tetragonal Ba2VInAl2S8 (P-42m)
functional: PBEsol
formation energy from the elements: -1.3 eV/atom

tetragonal ScPTe (P4/nmm), at the lattice parameters of ScAsTe
functional: r2SCAN
DOS within ~0.2 eV of EF: 0.374 states/eV per atom

rhombohedral ordered Ge0.125Si0.875 (R-3m), (0001) plane strained biaxially by +2.4%
functional: vdW-DF3-opt2
DOS within ~0.2 eV of EF: 0.470 states/eV per atom
energy difference ΔE with respect to the unstrained lattice: 11.31 meV per atom
mean biaxial stress (tension positive): 3.228 GPa

trigonal ZrPt3Se6Te2 (P3m1)
functional: LDA
remark: doubtful: it includes the strain energy of another functional's geometry
formation energy from the elements: -0.6 eV/atom

trigonal ordered TiW0.5Mo0.5Co4 (P3m1)
functional: PBEsol+DMFT
largest paramagnetic-state d-shell local moment at long times: 0.402 μ_B
maximum equal-time d-shell moment: 1.793 μ_B
quasiparticle mass enhancement factor m*/mb: 1.510

orthorhombic CSe2 (Pnma)
functional: B3LYP
calculated band gap: 3.6 eV

AgAlSiO4 (I-4)
functional: SevenNet-0+D3(BJ) (machine-learned potential)
mean atomic volume: 14 Å³/atom

Pt2Si3 (P63/mmc), +1% uniaxial strain along [11-20]
functional: r2SCAN
R at 589 nm: 44.52 %
589 nm refractive index: 2.693
optical extinction coefficient at a wavelength of 589 nm: 2.404
optical extinction coefficient at a wavelength of 193 nm: 1.883

trigonal ordered LiTaSe0.5Te1.5 (P3m1)
functional: r2SCAN
remark: doubtful
effective mass of electrons: 0.40 m₀

monoclinic Rb2Ag2HfTe4 (C2/m)
functional: ωB97X
calculated Eg^dir: 4.873 eV

tetragonal V8Cd (I4/mmm)
functional: r2SCAN
mean atomic volume: 14 Å³/atom

monoclinic ordered Sc0.375Ga0.125Al0.5N (Cm)
functional: PBEsol
effective mass of electrons: 0.34 m₀

rhombohedral Ca2NCl (R-3m)
functional: vdW-DF2
effective mass of electrons: 0.72 m₀

hexagonal LaHgGa (P63/mmc)
functional: r2SCAN
density ρ: 8.872 g/cm3
mean nearest-neighbour (NN) spacing: 2.922 Å
cell parameter a: 4.670 Å
c-axis lattice parameter: 8.110 Å
mean distance between the mercury site and the 3 closest atoms: 2.696 Å

trigonal MnSe (P-3m1), (0001) plane strained biaxially by +2%
functional: r2SCAN+rVV10
mean atomic volume: 25 Å³/atom
experimental value: unstrained MnSe (P63mc): volume = 24.70 Å³/atom (diffraction)

tetragonal Pu3Sn (P4mm), (100) plane strained biaxially by +1.5%
functional: HSE06
magnetization M: 0.0 μ_B/atom